* Ge1 In1 S3 (space group No. 162): r2SCAN+rVV10 highest mode slope 3.9 cm-1/GPa, highest mode Gruneisen parameter 0.26, least Gruneisen parameter of modes from 50 cm-1 -0.3, bulk modulus 27 GPa
* YRuSi (space group Pnma): r²SCAN highest mode slope 3.9 cm-1/GPa, highest mode Gruneisen parameter 1.51, least Gruneisen parameter of modes from 50 cm-1 0.9, bulk modulus 138 GPa
* Au2O(SeO3)2 (space group Pba2): r2SCAN+rVV10 highest mode slope 2.4 cm-1/GPa, highest mode Gruneisen parameter 0.11, least Gruneisen parameter of modes from 50 cm-1 -0.28, bulk modulus 37 GPa
* ZrTaC2 (space group R-3m): r²SCAN highest mode slope 3.0 cm-1/GPa, highest mode Gruneisen parameter 1.23, least Gruneisen parameter of modes from 50 cm-1 1.23, bulk modulus 283 GPa
* Gd2Mo2O7 (space group I41/a): r2SCAN+U highest mode slope 4.3 cm-1/GPa, highest mode Gruneisen parameter 1.14, least Gruneisen parameter of modes from 50 cm-1 0.55, bulk modulus 194 GPa [experimental value: Gd2Mo2O7 (Fd-3m): bulk modulus = 151.8 GPa (powder, 295 K, synchrotron XRD in a diamond anvil cell)]
* Se5 Ti1 (space group No. 63): r2SCAN+rVV10 highest mode slope 3.1 cm-1/GPa, highest mode Gruneisen parameter 0.23, least Gruneisen parameter of modes from 50 cm-1 -0.04, bulk modulus 26 GPa
* GdGaO3 (space group Pnma): r²SCAN highest mode slope 6.1 cm-1/GPa, highest mode Gruneisen parameter 1.76, least Gruneisen parameter of modes from 50 cm-1 0.42, bulk modulus 196 GPa
* AgZn2GaSe4 (space group I-42m): r²SCAN highest mode slope 6.1 cm-1/GPa, highest mode Gruneisen parameter 1.51, least Gruneisen parameter of modes from 50 cm-1 -0.2, bulk modulus 62 GPa